Computed values

Compound & Space group & Theory & Remark & Result & measured \\
\hline
YCoGa5 & P4/mmm & HSE06 hybrid DFT & - & theoretical bandgap 0.00 eV & band gap = 0 eV (a metal, no gap) \\
ordered Hf$_{0.5}$Ti$_{0.5}$Ir$_{2}$Zn & I-4m2 & OFR2 & doubtful: it includes the strain energy of another functional's geometry & E$_{f}$ -0.66 eV atom⁻¹ & - \\
Rh1 Zr8 & I4/mmm & BEEF-vdW & - & theoretical bandgap 0.00 eV & - \\
Ge2 Ni1 & C2/m & DFT (PBEsol) & - & lowest optical phonon frequency at Γ (imaginary shown as negative) 115.0 cm^-1 & - \\